Calculated properties

Within r²SCANh, CsYCdN2 (P222) is found to have a theoretical bandgap energy of 1.18 eV.

Within DFT-PBEsol, ZrTiO4 (Pc) is found to have a theoretical bandgap energy of 2.90 eV. Experimentally, ZrTiO4 (alloy, Pbcn) has a band gap of 3.65 eV (diffuse reflectance at room temperature).

Within DFT-r2SCAN, a two-dimensional structure of ordered BiSbSe0.5S0.5Te2 is found to have a theoretical bandgap energy of 0.91 eV.

TiGe3O8 (P2) was studied in r²SCAN+rVV10, where its theoretical bandgap energy equals 3.09 eV.

KNaLi2Te2 (Pmma) was studied in revPBE, where its theoretical bandgap energy equals 2.19 eV.

Within revPBE, gamma-CuBr (110) (F-43m, no. 216) (6.1 Å film) is found to have a theoretical bandgap energy of 1.75 eV. When bulk CuBr (F-43m) is measured, the band gap is 2.94 eV (298 K).

monoclinic TaVTe4 (P2/m, no. 10) was studied in MS2, where its theoretical bandgap energy equals 0.00 eV.

Within DFT-PBEsol, triclinic Ga4In2P2Sb3As (P1, no. 1) (remark: doubtful: the gap is so narrow that the bands may be crossed or inverted) is found to have a theoretical bandgap energy of 0.08 eV.